Calculated properties

Crystal & Space group & Case & Functional & Remark & Result & measured \\
\hline
Sn2SSe & Cm & - & DFT-r2SCAN & doubtful: it includes the strain energy of another functional's geometry & ΔE vs. Pmn21 order -0.257 meV per atom & - \\
CsCl-type ErZn & - & - & PET-OMat-S (machine-learned potential) & not the ground state & V/N 22.1 Å³/atom & - \\
MgGe2Br6 & P-3m1 & - & vdW-DF & - & effective mass of electrons 0.46 m₀ & - \\
In5N4As & Imm2 & - & DFT-PBE & - & lowest optical phonon frequency at Γ (imaginary shown as negative) 56.09 1/cm & - \\
IrCu2Al3 & Fmm2 & under 1.5 GPa & DFT-PBEsol & - & DOS near EF (about ±0.2 eV) 0.323 states/eV per atom & - \\
PdNiAg2 & Pmmm & - & DFT-PBE & - & unit-cell parameter a 2.800 Å; cell parameter along the b axis 3.938 Å; unit-cell parameter c 5.592 Å; crystal density 10.26 g/cm³; mean nearest-neighbor separation 2.744 Å; distance from silver to the closest atom in its first coordination shell 2.705 Å & - \\
CoNiTi2O6 & R3 & - & MACE-MPA-0 (machine-learned potential) & - & V/N 10.6 Å³/atom & - \\
MnFeCoNi & P2/m & ε_biax = -0.75% in the (001) plane & MEAM (force field) & - & V/N 11.4 Å³/atom & - \\
TiNbCo6 & P-6m2 & +0.75% shear deformation between [0001] and [1-100] & revTPSS & - & DOS near EF (about ±0.2 eV) 0.936 states/eV per atom; highest spin moment of any atom 0.001 μ_B & - \\
TiWN & Cm & - & SCAN & - & DOS near EF (about ±0.2 eV) 0.344 states/eV per atom & - \\
PbSnCl6 & R3 & - & PBE+D3(BJ) & - & εs 9.0 & - \\
Pt2Ru2GeSi3 & Pm & +3% biaxial strain in the (001) plane & DFT-r2SCAN & doubtful & DOS near EF (about ±0.2 eV) 0.129 states/eV per atom & - \\
OsAgS3 & R3c & ε_biax = +2% in the (0001) plane, all other strains zero & SevenNet-l3i5 (machine-learned potential) & doubtful: it relaxed to a cell whose proportions differ from the given one's by over 8% & mean biaxial stress (tension positive) 0.574 GPa & - \\
MgZn3O4 & Pmm2 & uniaxially strained by -0.8% along [100] & DFT-r2SCAN & - & strain energy per atom 0.322 meV per atom; σ_uniaxial (tensile > 0) -0.972 GPa & - \\
CrRuO3 & R3c & - & SCAN & not the ground state & highest spin moment of any atom 2.474 μ_B & - \\
SrHgTe2 & R-3m & - & PET-MAD-S 1.6 (machine-learned potential) & without LO-TO splitting & highest optical phonon frequency at Γ 126 1/cm & - \\
rock salt VN & - & - & DFT-r2SCAN & - & V/N 8.7 Å³/atom & volume = 8.77 Å³/atom (diffraction) \\
In & I4/mmm & +3% biaxial strain in the (001) plane, other dimensions held & DFT-PBE & - & DOS near EF (about ±0.2 eV) 0.494 states/eV per atom; Fermi velocity averaged over the Fermi surface 13.48 10⁵ m/s & - \\
Na4Br3Cl & Pm-3m & ε_biax = -1% in the (001) plane & DFT-r2SCAN & - & V/N 24.6 Å³/atom & - \\
TaTeSe & - & sheet & r²SCAN+rVV10 & doubtful: it includes the strain energy of another functional's geometry & E_form -0.57 eV/atom & - \\
Mg2GeSiO6 & Cc & - & AM05 & - & computed VBM–CBM gap 3.30 eV & - \\
Fe2S3 & R-3c & - & DFT-r2SCAN & - & computed VBM–CBM gap 0.00 eV & - \\
Ti6GaAs & P-6m2 & - & SevenNet-l3i5 (machine-learned potential) & - & bulk modulus K 139 GPa & - \\
Pb2TiSnO6 & P4/mmm & - & DFT-PBEsol & - & hole effective mass (harmonic mean over directions) 0.468 m₀ & - \\
MnFeNi2 & Pmmm & - & PET-OMat-S (machine-learned potential) & without LO-TO splitting & highest optical phonon frequency at Γ 275 1/cm & - \\
Al5PAs2Sb2 & Cm & uniaxially strained by -2.4% along [001] & DFT-PBE & - & hole effective mass (harmonic mean over directions) 0.336 m₀; strain energy per atom 5.127 meV per atom; σ_uniaxial (tensile > 0) -2.682 GPa & - \\
GeS & - & two-dimensional crystal, uniaxial ΔL/L0 = +2.4% along the in-plane direction orthogonal to a shortest lattice vector & DFT (LDA) & - & CBM depth below vacuum 3.61 eV & - \\
cubic perovskite BaRuO3 & Pm-3m & - & DFT-PBEsol & - & crystal density 7.539 g/cm³; mean nearest-neighbor separation 2.155 Å; unit-cell parameter a 3.981 Å; mean bond length between the Ba site and its 12 nearest neighbours 2.815 Å & a = 4.006 Å (powder X-ray diffraction) \\
CsBiF4 & R-3m & - & GW (G₀W₀@PBE) & - & computed VBM–CBM gap 7.08 eV & - \\
ScAl5N6 & R3 & - & SevenNet-l3i5 (machine-learned potential) & - & elastic stiffness c44 100.3 GPa; isotropic Poisson ratio (VRH) 0.280; polycrystalline P-wave velocity 9.658 km/s; transverse acoustic velocity vT in polycrystalline form 5.340 km/s; Debye characteristic temperature from elastic data 791.9 K & - \\
InGa3As2Sb2 & Cmm2 & ε_biax = +2% in the (001) plane & DFT-PBE & - & strain energy per atom 4.761 meV per atom; mean biaxial stress (tension positive) 1.391 GPa & - \\
tetragonal GeO2 & - & ε_biax = -1% in the (001) plane & AM05 & - & strain energy per atom 2.013 meV per atom; mean biaxial stress (tension positive) -3.363 GPa & - \\